Simulation summary

Formula & Symmetry & System & Method & Remark & Result & measured \\
\hline
HgMgS$_{2}$ & R-3m & - & WC & - & calculated minimum vertical band gap 1.982 eV & - \\
MgGeP$_{2}$O$_{8}$ & C2/m & +2% strain along the [001] axis, no transverse cell relaxation & r2SCAN-L & - & calculated minimum vertical band gap 3.765 eV & - \\
K$_{2}$Rb$_{2}$SeS & Pmn2$_{1}$ & +1% biaxial (010) strain at constant perpendicular cell length & CAM-B3LYP & - & calculated minimum vertical band gap 5.636 eV & - \\
AlAs & P42/mnm & - & DFT-PBEsol & - & calculated minimum vertical band gap 1.536 eV & AlAs (F-43m): smallest direct gap 3.13 eV (Gamma-Gamma) \\
half-Heusler RuZrTe & - & +2.4% strain along the [111] axis, no transverse cell relaxation & DSH & - & calculated minimum vertical band gap 1.286 eV & - \\
Zn5S3SeTe & R3m & +3% biaxial strain in the (10-10) plane, other dimensions held & HSE12s & - & calculated minimum vertical band gap 0.883 eV; elastic strain energy 18.37 meV per atom; mean biaxial stress (tension positive) 4.115 GPa & - \\
GaNaSTe & Cc & in the unit cell of AgGaSTe & DFT-PBEsol & - & calculated minimum vertical band gap 1.812 eV & - \\
ZnCd$_{2}$Se$_{3}$ & P3m1 & - & B1WC & - & calculated minimum vertical band gap 1.497 eV & ZnCd2Se3 (alloy, P63mc): band gap 1.99 eV (295 K, photoluminescence) \\
PbSi$_{3}$CGe$_{3}$ & Pmm2 & - & DFT (LDA) & doubtful: the gap is so narrow that the bands may be crossed or inverted & calculated minimum vertical band gap 0.315 eV & - \\
GaCd$_{2}$LiTe$_{4}$ & I-42m & - & rSCAN & - & calculated minimum vertical band gap 1.682 eV & - \\
Al$_{3}$ScN$_{4}$ & Pm & under biaxial strain of +1% in the (100) plane & DFT-PBEsol & - & calculated minimum vertical band gap 3.487 eV & - \\
AlN & F-43m & +3% biaxial strain in the (001) plane & DFT-r2SCAN & - & calculated minimum vertical band gap 4.489 eV & AlN (F-43m): smallest direct gap 5.93 eV (film, spectroscopic ellipsometry) \\
CdRuCaH$_{6}$ & Cm & in the unit cell of BaRuCdH$_{6}$ & MS2 & - & calculated minimum vertical band gap 1.879 eV & - \\
HfSi$_{2}$GeO$_{8}$ & Cmm2 & - & TPSSh & - & calculated minimum vertical band gap 3.955 eV & - \\
Al$_{2}$CuSe$_{3}$Br & Cm & in the unit cell of CuAl$_{2}$Se$_{3}$I & DFT-PBEsol & - & calculated minimum vertical band gap 1.070 eV & - \\
Al$_{2}$BP$_{3}$ & P3m1 & uniaxial [0001] strain of +2% & GW (G₀W₀@HSE06) & - & calculated minimum vertical band gap 2.506 eV & - \\
Zn$_{3}$MgTe$_{4}$ & P3m1 & - & evGW0@r2SCAN & - & calculated minimum vertical band gap 2.707 eV & Zn3MgTe4 (alloy, F-43m): band gap 2.4 eV (UV-vis-NIR transmittance) \\
AlB$_{2}$As$_{3}$ & I-4m2 & - & DFT-HSE06 & - & calculated minimum vertical band gap 1.401 eV & - \\
AlIn$_{3}$As$_{2}$Sb$_{2}$ & Pmm2 & - & GW (G₀W₀@r2SCAN) & - & calculated minimum vertical band gap 0.519 eV & - \\
BiSbTe$_{5}$ & Cm & -3% strain along the [010] axis, no transverse cell relaxation & GW (G₀W₀@PBEsol) & - & calculated minimum vertical band gap 0.873 eV & - \\
Zn$_{3}$MgSe$_{3}$Te & Pmm2 & - & DFT-HSE06 & - & calculated minimum vertical band gap 2.172 eV & - \\
AgCd2TlSe4 & I-42m & - & rSCAN & doubtful: the gap is so narrow that the bands may be crossed or inverted & calculated minimum vertical band gap 0.138 eV & - \\
Cs2PbCl2At2 & I4/mmm & +1% uniaxial strain along [110] & DFT-HSE06 & - & calculated minimum vertical band gap 3.074 eV & - \\
2H-zinc selenide & - & under biaxial strain of -4.5% in the (10-10) plane & DFT-HSE06 & - & calculated minimum vertical band gap 2.536 eV & unstrained ZnSe (wurtzite, P63mc): band gap 2.8 eV (0 K, direct) \\